First-principles data

VZn₂O₄ (C2/m), temp. 300 K | r2SCAN+U | median speed (heat carriers along the worst direction) 1.8 km/s | median lifetime (heat carriers along the worst direction) 1.4 ps
Nb₃Sb (Pm3̄n) | r2SCAN | superconducting temperature at other mu star (0.10) 0.39 K | superconducting temperature at other mu star (0.16) 0.00 K
C₂H₈Li₂N₈O₈ (C2/c) | r2SCAN+rVV10 | mean on site force constant (Li) 51 N/m | mean on site force constant (C) 760 N/m | mean on site force constant (O) 467 N/m | mean on site force constant (N) 655 N/m | mean on site force constant (H) 270 N/m
AsOF (Cc) | r2SCAN and r2SCAN+rVV10 | static dielectric constant 5.3
BaPtGeO6 (P312) | r2SCAN | nearest neighbours (Ge–O) 1.90 Å | nearest neighbours (Pt–O) 1.95 Å | nearest neighbours (Ba–O) 2.68 Å
SrAt₂ (P3̄m1) | r2SCAN+rVV10 | rms displacement along one axis at 0 K (Sr) 0.051 Å | rms displacement along one axis at 0 K (At) 0.046 Å
IrF3 (Fd-3m), at 300 K | r2SCAN | lattice thermal conductivity 3.3 W/(m K) | isotopically pure lattice thermal conductivity 3.3 W/(m K) | lattice thermal conductivity in 100 nm grains 2.6 W/(m K) | lattice thermal diffusivity 1.7 mm²/s | isochoric heat capacity 1.93 MJ/(m³ K) | heat capacity weighted anharmonic linewidth percent of frequency 3.1
AgCuVO4 (Pnma) | r2SCAN | highest phonon frequency 911 cm-1 | highest longitudinal phonon frequency at gamma 911 cm-1 | mean phonon frequency 333 cm-1 | Debye temperature of the mean phonon frequency 638 K | widest phonon gap 179 cm-1 | zero point energy 61.9 meV/atom [experimental value: Debye temperature 342 K (orthorhombic, powder, calorimetric, relaxation calorimetry)]
V₅S₆ (P3̄1c) | r2SCAN | rms displacement at 298 K (V, c) 0.068 Å | rms displacement at 298 K (V, perpendicular to c) 0.078 Å | rms displacement at 298 K (S, c) 0.076 Å | rms displacement at 298 K (S, perpendicular to c) 0.071 Å
Li3YBi2 (P-3m1) | HSE06 + spin-orbit coupling | undoped carriers of each sign (300 K) 1.2e+20 per cm³ | undoped carriers of each sign (600 K) 1.4e+20 per cm³ | undoped carriers of each sign (900 K) 1.8e+20 per cm³
Ta₂Ca₃O₈ (C2/c) | r2SCAN | highest polar longitudinal frequency 789 cm-1
In₂Li₂GeS₆ (Cc) | r2SCAN (remark: signs depend on the cell's orientation) | Pockels coefficient (r42) -0.51 pm/V | Pockels coefficient (r21) 0.34 pm/V | Pockels coefficient (r62) -0.27 pm/V | Pockels coefficient (r13) -0.03 pm/V
Cd2SeS (P3m1) | r2SCAN+rVV10 (remark: without LO-TO splitting) | highest zone-center phonon 266 cm-1
In2S3 (Cc) | r2SCAN+rVV10 and r2SCAN (remark: signs depend on the cell's orientation) | piezoelectric stress coefficient (e31) -0.04 C/m² | piezoelectric stress coefficient (e32) -0.10 C/m² | piezoelectric stress coefficient (e33) 0.28 C/m² | piezoelectric stress coefficient (e35) 0.04 C/m²
Mg6ZrO8 (Fm-3m), at 600 K | r2SCAN | frequency below which heat is carried (50%) 98 cm-1 | frequency below which heat is carried (90%) 254 cm-1
BaGaBO₃F₂ (P6₃/m) | r2SCAN | strongest infrared line 1280 cm-1 | strongest infrared line's intensity 2556 km/mol | total infrared intensity 4426 km/mol | highest polar longitudinal frequency 1370 cm-1
NaMg2(SO3)2(OH)·H2O (P-1) | r2SCAN and r2SCAN+rVV10 | highest polar longitudinal frequency 3672 cm-1
HfZr2Ni4Sb4 (I-42m), at 300 K | r2SCAN | cubic forces at classical thermal displacements percent of harmonic 13 | four phonon percent of heat carrying phonons scattering 3 | tunnelling percent of conductivity 2
epsilon-Fe2N-type W₂C | r2SCAN | thermal pressure at 300 K (a) 5.7 MPa/K | thermal pressure at 300 K (b) 5.7 MPa/K | thermal pressure at 300 K (c) 5.8 MPa/K
PrPt2 (Fd-3m), holes | r2SCAN + spin-orbit coupling (remark: The undoped crystal's own electrons and holes change the coefficient by 10 μV/K or more up to 10²¹ per cm³ at 300 K, up to 10²¹ at 600 K and up to 10²¹ at 900 K, and the second set's often at heavier doping and lower temperature too. Those values hang on the overlap, and on giving electrons and holes the same relaxation time) | Seebeck coefficient at 600 K (doping 1e+18 per cm³) 33 μV/K | Seebeck coefficient at 600 K (doping 1e+19 per cm³) 33 μV/K | Seebeck coefficient at 600 K (doping 1e+20 per cm³) 33 μV/K | Seebeck coefficient at 600 K (doping 1e+21 per cm³) 31 μV/K
CaGaF5 (C2/c) | r2SCAN | highest phonon frequency 681 cm-1 | highest longitudinal phonon frequency at gamma 681 cm-1 | mean phonon frequency 280 cm-1 | Debye temperature of the mean phonon frequency 538 K | widest phonon gap 12 cm-1 | zero point energy 52.2 meV/atom
CrVO4-type FePO₄, temp. 300 K | r2SCAN+U | cubic forces at classical thermal displacements percent of harmonic 12 | four phonon percent of heat carrying phonons scattering 7 | tunnelling percent of conductivity 4
NbCa₃N₃ (Cmcm) | r2SCAN | mean on site force constant (Ca) 110 N/m | mean on site force constant (Nb) 457 N/m | mean on site force constant (N) 175 N/m
Al₁₁O₁₅N (P1), p-type conduction | r2SCAN + spin-orbit coupling | Seebeck coefficient at 600 K (doping 1e+18 per cm³) 773 μV/K | Seebeck coefficient at 600 K (doping 1e+19 per cm³) 575 μV/K | Seebeck coefficient at 600 K (doping 1e+20 per cm³) 377 μV/K | Seebeck coefficient at 600 K (doping 1e+21 per cm³) 179 μV/K
TiHf₂O₆ (P4₂/mnm) | r2SCAN | static dielectric constant 49.5
SrTiO3 (P4mm) | r2SCAN | total infrared intensity 10193 km/mol | highest polar longitudinal frequency 781 cm-1
Ca3NiMnO6 (R-3c), at 300 K | r2SCAN+U | median free path (heat carriers) 21 nm | median speed (heat carriers) 3.9 km/s | median lifetime (heat carriers) 4.8 ps
MoSrSiO₅ (C2/c) | r2SCAN+U | volume 12.8 Å³/atom
CoTiTeO6 (P-31c), at 300 K | r2SCAN+U | median free path (heat carriers) 34 nm | median speed (heat carriers) 3.3 km/s | median lifetime (heat carriers) 8.8 ps
ZnSrTeO₅ (C2/c), p-type conduction | HSE06 + spin-orbit coupling | Seebeck coefficient at 600 K (doping 1e+18 per cm³) 810 μV/K | Seebeck coefficient at 600 K (doping 1e+19 per cm³) 612 μV/K | Seebeck coefficient at 600 K (doping 1e+20 per cm³) 414 μV/K | Seebeck coefficient at 600 K (doping 1e+21 per cm³) 219 μV/K
ZnCdSeS (R3m), temp. 300 K | r2SCAN | frequency below which heat is carried in 100 nm grains (50%) 45 cm-1 | frequency below which heat is carried in 100 nm grains (90%) 104 cm-1
SbTeSe (C2/m), temp. 300 K | r2SCAN+rVV10 | median speed (heat carriers along the worst direction) 1.2 km/s | median lifetime (heat carriers along the worst direction) 14 ps